Calculated properties

## CaNiPt4 (P-6m2), (10-10) surface
DFT (r2SCAN) results
remark: on the CaPt side of (10−10), with the saddle 0.82 eV below the gas
r2SCAN activation energy for H2O dissociation from the gas phase: 0.00 eV

## tetragonal zinc beryllium tungsten nitride (Zn2BeWN4) (I-4)
DFT (r2SCAN) results
K0: 174 GPa

## orthorhombic lanthanum yttrium aluminum oxide (LaYAl2O6) (Pmc21)
DFT (r2SCAN) results
E_f: -3.60 eV per atom

## LaBi7S16 (Cm), no spin
vdW-DF-cx results
ρ: 6.18 g/cc

## (010)-oriented olivine-type LiScSiO4 surface
DFT (r2SCAN) results
remark: may be polar
surface energy per unit area: 1.53 J m-2

## zircon-type holmium orthovanadate
hybrid DFT (HSE06) results
remark: 4f levels left out
calculated Eg^dir: 4.49 eV
experiment: band gap 3.79 eV (optical absorption)

## rhombohedral sodium manganese chromium sulfide (Na3MnCr3S8) (R-3m)
hybrid DFT (HSE06) results
calculated Eg: 0.83 eV

## rhombohedral S1 Sn14 Te13 (R-3)
HSEsol results
ρ: 6.53 g/cc

## SnTaS4 (P3m1)
DFT (r2SCAN) results
net magnetization: 0.00 μ_B/atom

## ScAl7P8 (P3m1), (10-10) surface, against: water
HSE06, as a correction to r²SCAN+rVV10 results
remark: about 0.5 eV less on a face of like energy
HSE06 ionization potential: 6.37 eV
EA (HSE06): 3.81 eV

## rhombohedral tin telluride (Sn2Te5) (R-3m)
r²SCAN+rVV10 results
E_f: -0.13 eV per atom

## cubic Lu-Co compound LuCo (Pm-3m)
DFT (r2SCAN) results
volume per atom: 17.6 A^3/atom